DFT results

Mn3Co5 [Pmm2] by PBEsol+DMFT => largest lasting moment of a d shell in the paramagnet 0.609 μB, largest instantaneous moment of a d shell 2.155 μB, mass enhancement of the quasiparticles 1.636
PtCu6 [R-3] by PET-OMat-S (machine-learned potential) => energy of formation -0.1 eV per atom
montroydite (HgO) [Pnma], -2.4% uniaxial strain along [010], other dimensions held by rev-vdW-DF2 => mean electron mass 1.13 electron masses
2H-tungsten(IV) selenide [P63/mmc] by rev-vdW-DF2 => volume 21 Å³ per atom [experiment: volume 20.26 Å³/atom (diffraction)]